NaNCO (space group R3m), at 10 GPa; r2SCAN+rVV10; atomic volume 11 A^3/atom; vs lab value: NaNCO (R3m) at ambient pressure: volume 13.93 Å³/atom (diffraction)